| compound | space group | theory | computed bandgap energy [eV] | observed |
|---|---|---|---|---|
| Li4PdZnGe2 | P-4m2 | DFT-r2SCAN | 0.0 | - |
| palladium tantalum sulfide (PdTa2S6) | C2/m, #12 | DFT-HSE06 | 0.4 | PdTa2S6 (C2/m): band gap 0.82 eV (nanostructure, 3 layers) |
| Na3Li4Cu2Br11 | P-1 | DFT-r2SCAN | 0.8 | - |
| Ta-V-Ir compound TaV6Ir | Pm-3, #200 | DFT-r2SCAN | 0.0 | - |
| lithium scandium titanium oxide (LiScTiO4) | Pmc21, #26 | DFT-HSE06 | 4.6 | - |
| yttrium silver chloride (YAg3Cl6) | R-3, #148 | DFT-HSE06 | 4.5 | - |
| BiInO3 | R3c | r2SCANh | 4.3 | - |
| iron chromium bromide (FeCrBr4) | P21/c, #14 | r2SCAN+U+rVV10 | 1.1 | - |